Calculated properties

Mn-Ir-Zn compound MnIr2Zn in Fm-3m, No. 225; AM05 (remark: not the ground state); total magnetic moment per atom: 0.8 μ_B/atom
EuRu2SiP in I4mm, No. 107; DFT-r2SCAN; total magnetic moment per atom: 1.4 μ_B/atom
W3Cr3C2N4 in P3m1; DFT-HSE06; total magnetic moment per atom: 0.6 μ_B/atom
Ti8CoZn3 in P4/mmm, +4.5% shear strain between [110] and [001]; DFT-PBEsol; total magnetic moment per atom: 0.0 μ_B/atom
niobium ruthenium oxide NbRuO4 in Cmmm, No. 65, cell parameters taken from NbGeO4; LAK; total magnetic moment per atom: 0.2 μ_B/atom
Co-Pd compound CoPd in R-3m, No. 166, pressure: 3 GPa; DFT-PBEsol; total magnetic moment per atom: 1.1 μ_B/atom; vs observed: CoPd (alloy, Fm-3m) at ambient pressure: saturation moment per atom 1.165 μB (magnetic induction)
C12H11Cl3CoN6 in P-1, No. 2, pressure: 1 GPa; OFR2; total magnetic moment per atom: 0.1 μ_B/atom
cubic SrVO3 in Pm-3m, No. 221, under +6.75% shear between [110] and [001]; DFT-r2SCAN; total magnetic moment per atom: 0.2 μ_B/atom
CoIr2Pd3 in R32; DFT-PBEsol; total magnetic moment per atom: 0.4 μ_B/atom
iron gallium germanide Fe6GaGe2 in P-62m, No. 189; DFT-r2SCAN (remark: doubtful: it relaxed to a cell whose proportions differ from the given one's by over 8%); total magnetic moment per atom: 1.7 μ_B/atom
vanadium niobium oxide VNbO4 in P21/m, No. 11, under +4.5% shear between [001] and [100]; DFT-HSE06; total magnetic moment per atom: 0.3 μ_B/atom
Mn2V3AlS8 in R-3m; DFT-PBEsol; total magnetic moment per atom: 0.3 μ_B/atom